DFT results

Task: estimate the GFN1-xTB (tight binding) result for monoclinic ordered In0.5Ga0.5N (space group Cm) (-0.8% axial strain in the [100] direction).
Answer: atomic volume 14.9 Å^3/atom

Task: estimate the PBEsol result for cubic InCe3O (space group Pm-3m).
Answer: atomic volume 22.3 Å^3/atom

When NbC (Fm-3m) is measured, the volume is 11.16 Å³/atom (diffraction).
Q: What does r2SCAN give for rock-salt NbC (space group Fm-3m)?
A: The atomic volume is 11.2 Å^3/atom.

Task: estimate the PET-OMat-S (machine-learned potential) result for L21 AlMn2V.
Answer: atomic volume 12.3 Å^3/atom

Task: estimate the MACE-MPA-0 (machine-learned potential) result for tetragonal MoReO6 (space group P4/nmm).
Answer: atomic volume 14.1 Å^3/atom

In the lab, CdS (P63mc) at ambient pressure shows a volume of 25.12 Å³/atom (diffraction).
Task: estimate the PBEsol result for hexagonal CdS (3 GPa).
Answer: atomic volume 23.8 Å^3/atom

Task: estimate the PBE+D3(BJ) result for triclinic ordered In0.5Ga0.25Al0.25P (space group P1) (58% unlike-species pairs, P1 ordering).
Answer: atomic volume 22.9 Å^3/atom

Q: What does PET-OMAD-S (machine-learned potential) give for tetragonal ordered Hf0.5Zr0.5N (space group P4/mmm) ((100) in-plane biaxial strain of +2%)?
A: The atomic volume is 11.9 Å^3/atom.

Task: estimate the rigid-ion Morse (force field) result for orthorhombic ordered Sn0.25Ge0.25Si0.5O2 (space group Imm2) (+1% axial strain in the [010] direction).
Answer: atomic volume 9.6 Å^3/atom

Q: What does PBEsol give for rhombohedral ordered In0.8Al0.2P (space group R3m)?
A: The atomic volume is 24.4 Å^3/atom.

Task: estimate the rigid-ion Morse (force field) result for trigonal ordered Mg0.5Zn0.5O (space group P3m1) ((10-10) in-plane biaxial strain of -3%).
Answer: atomic volume 8.9 Å^3/atom

As measured, BeAu (P213) has a volume of 12.71 Å³/atom (diffraction).
Q: What does PBE give for cubic BeAu (space group Pm-3m)?
A: The atomic volume is 13.1 Å^3/atom.